crystal  space group  case  experiment  method  remark  result
AgCa₂Br₅  C2/c  -  -  DFT (PBEsol)  -  K0 35 GPa
LaNi2Ga  R-3m  -  -  TPSS  doubtful: it includes the strain energy of another functional's geometry  E_form -0.49 eV per atom
NaScBi2O6  R3  -  -  BLYP  -  E_form -1.84 eV per atom
MgTi2O5  Cmcm  -  -  DFT (PBEsol)  -  min. optical phonon freq. at Γ (imag. as negative) 85.77 cm-1
RbOsF6  R-3m  -  -  MGGAC  doubtful  conduction-band effective mass 6.74 m_e
Cs₃RbAu₂Bi₂  Pm  -  -  r2SCAN+SOC  -  conduction-band effective mass 0.25 m_e
L10 TaIr  -  -  TaIr (Pmma): volume = 15.47 Å³/atom (diffraction)  optB88-vdW  -  mean atomic volume 16.1 Å^3/atom
Nb₄W  I4/m  -0.75% isotropic strain within the (001) plane  -  DFT (PBEsol)  without LO-TO splitting  ω_max(Γ) 230 cm-1
Zn₅S₄Te  I-4  -  -  Stillinger-Weber (force field)  -  min. optical phonon freq. at Γ (imag. as negative) 112.9 cm-1
NaLiCdTiO₄  I-4  -  -  MS-PBEl  doubtful: the cell and its end members may not have kept one structure  enthalpy of mixing ΔH_mix from the I-4 end members Na₂CdTiO₄ and Li₂CdTiO₄ -2.001 meV/atom
ZnSiPBi  I2₁2₁2₁  -  -  PET-OMat-S+D3(BJ) (machine-learned potential)  -  K0 62 GPa
Al₅P₂As₂Sb  R3m  -  -  HISS  -  calculated Eg 1.10 eV
MnGe  P6/mmm  -  MnGe (B20, P213): saturation moment per atom = 0.95 μB (in a saturating field, 5 K, approximate; field-induced technical saturation above about 13 T, helimagnet, magnetization curves)  DFT-LDA  -  magnetization M 0.77 μ_B/atom
MgAu5As  P4/mmm  -  -  DFT (PBEsol)  -  K0 122 GPa
ZrGaInAl  Pmmm  -  -  HSE12s  -  calculated Eg 0.00 eV
Ca₂In₂S₅  P-3m1  -  -  rVV10  -  orientationally averaged effective hole mass (harmonic average) 0.617 m_e; Voigt–Reuss–Hill shear modulus 16.69 GPa; VRH Young's modulus 44.17 GPa; second-order elastic constant C11 75.96 GPa; second-order elastic constant C12 33.84 GPa
CrB-type YSi  Cmcm  uniaxially strained by -1.6% along [100]  -  HSE06 hybrid DFT  -  min. optical phonon freq. at Γ (imag. as negative) 158.4 cm-1
CaMgGe  Pnma  -  -  revPBE0  -  calculated Eg 0.92 eV
SrBi₂O₆  P-31m  -  volume = 15.77 Å³/atom (diffraction)  r2SCAN meta-GGA  -  mean atomic volume 16.0 Å^3/atom
WNbSi  Pmmn  -  -  HISS+SOC  -  calculated Eg 0.00 eV
La₂RuCuC  P4/mmm  -  -  r2SCAN meta-GGA  -  electronic density of states near the Fermi level (within about 0.2 eV) 0.504 states/eV per atom; Drude ħω_p (rms average over x, y and z) 4.306 eV; unscreened plasma energy in the basal plane 3.722 eV; unscreened plasma frequency along c 5.283 eV; ⟨ρλ⟩ (orientational average) 15.49 10⁻¹⁶ Ω m²; ρλ figure of merit for basal-plane transport 19.48 10⁻¹⁶ Ω m²
Ca₃Sr₃As₄P₂  P-62m  at the lattice parameters of Ba₃Sr₃As₄P₂  -  r2SCAN meta-GGA  doubtful: the gap is so narrow that the bands may be crossed or inverted  calculated direct gap Eg,dir 0.866 eV
Sr₂As₂O₂Te₃  C2/m  -  -  r2SCAN+D3(BJ)  doubtful  orientationally averaged electronic relative permittivity εr,∞ 16.26; polarization-averaged long-wavelength refractive index 4.032
4H-Ge  P6₃/mmc  uniaxially strained by -2.4% along [11-20]  -  DFT-LDA  -  energy relative to the unstrained structure 5.130 meV/atom; σ (uniaxial, tension positive) -3.135 GPa
TiCo₂In  Fm-3m  at the lattice parameters of HfCo₂In  -  DFT (PBEsol)  -  magnetization M 0.26 μ_B/atom
LuTeH  P-6m2  -  -  DFT (PBEsol)  doubtful  conduction-band effective mass 0.28 m_e
Ti₃Pt  Pm-3n  -  -  r2SCAN meta-GGA  without LO-TO splitting  ω_max(Γ) 308 cm-1
InGeTe  R-3m  -  -  HSE06 hybrid DFT  doubtful: it includes the strain energy of another functional's geometry  E_form -0.26 eV per atom
Cs2ZnF5  P4/mmm  +1% biaxial strain in the (001) plane  -  r2SCAN meta-GGA  without LO-TO splitting  ω_max(Γ) 466 cm-1
In₄AlAs₄Sb  R3m  -  -  DFT (PBEsol)  -  E_form -0.18 eV per atom
NbRu₃Co₂  P-6m2  -  -  AM05  -  magnetization M 0.35 μ_B/atom
CuAlCOCl₄  P-1  -  -  r2SCAN+D3(BJ)  -  E_form -1.26 eV per atom